DFT results

Within r²SCAN+D3(BJ), N (C2/m) (at p = 0.5 GPa) is found to have an atomic volume of 17.9 Å³ per atom.
HfPt2Ni (I4/mmm) was studied in GAM, where its atomic volume equals 15.6 Å³ per atom.
Within r²SCAN+D3(BJ), C7H6N2 (P21) is found to have an atomic volume of 9.2 Å³ per atom. In experiments on it, the volume is 9.55 Å³/atom (110 K, diffraction).
Within PBEsol, ZnSbAs (P3m1) (biaxial ε_∥ = -4.5%, (0001) plane) is found to have an atomic volume of 20.1 Å³ per atom.
Cu2ZnSnS4 (I-42m) (+2.25% uniaxial strain along [110]) was studied in PBEsol, where its atomic volume equals 19.6 Å³ per atom. Experiment gives unstrained Cu2ZnSnS4 (I-4) a volume of 20.02 Å³/atom (293 K, diffraction).
Cs2SrSnGeS4 (Cm) was studied in PBEsol, where its atomic volume equals 29.6 Å³ per atom.
InI (Fm-3m) was studied in HSE06, where its atomic volume equals 43.5 Å³ per atom. In the lab, InI (Cmcm) shows a volume of 37.35 Å³/atom (diffraction).
La4AgZn2Al (C2/m) (R-3m atomic arrangement) was studied in PET-OMAD-S (machine-learned potential), where its atomic volume equals 25.6 Å³ per atom.
Within r2SCAN, CuMn2NbO6 (R3) is found to have an atomic volume of 10.8 Å³ per atom.
ordered Hg0.4Cd0.6Te (R3m) (biaxial ε_∥ = -1%, (11-20) plane) was studied in BLYP+D3(BJ), where its atomic volume equals 34.7 Å³ per atom.
SrPtCuGa2 (P4/nmm) (+1% biaxial strain in the (001) plane) was studied in PET-MAD-S 1.6 (machine-learned potential), where its atomic volume equals 19.5 Å³ per atom.
Cu2CaSiTe4 (I-42m) was studied in B3LYP, where its atomic volume equals 31.5 Å³ per atom.